DFT results

* TaZn7 (Fm-3m, #225): r²SCAN calculated band gap 0.00 eV
* Ca5Ga4Pb (P4/mmm, #123): HISS+SOC calculated band gap 0.00 eV
* Al2TeS4 (C2/m, #12), +4.5% shear strain between [010] and [100]: r2SCAN+D3(BJ) calculated band gap 1.90 eV
* B2SbAs (Cm, #8): evGW0@r2SCAN calculated band gap 1.30 eV
* LaCo2GeSb (P4/nmm, #129), on the lattice of LaAg2GeSb: PBEsol+SOC calculated band gap 0.00 eV
* Ta5Cr2 (R-3m, #166): HSE calculated band gap 0.00 eV
* Pt5Al7 (Amm2, #38): HSE12 calculated band gap 0.00 eV
* Ir2NiCu2Al5 (Cm, #8), -1.5% biaxial strain in the (010) plane: HSE12s calculated band gap 0.00 eV
* NbS2 (R-3m, #166): HISS calculated band gap 0.00 eV; vs expt.: NbS2 (2H, P63/mmc): band gap = 0 eV (a metal, no gap)
* SnZrSe2Te2 (Cm), -3.6% biaxial strain in the (100) plane, other dimensions held: rev-vdW-DF2 calculated band gap 0.00 eV
* Hf3Mo2C2N3 (R3m, #160), on the lattice of Hf3Cr2C2N3: GGA-PBEsol calculated band gap 0.00 eV
* baddeleyite (ZrO2): HSE calculated band gap 5.22 eV; vs expt.: band gap = 5.5 eV